compound; symmetry; system; functional; remark; volume [Å^3/atom]; observed
MnNaAsO4; Pnma; -; PBE; not the ground state; 13.2; volume 12.76 Å³/atom (diffraction)
Fe3Ni2; P4/mmm; -2% biaxial strain in the (001) plane; PBEsol; -; 10.6; -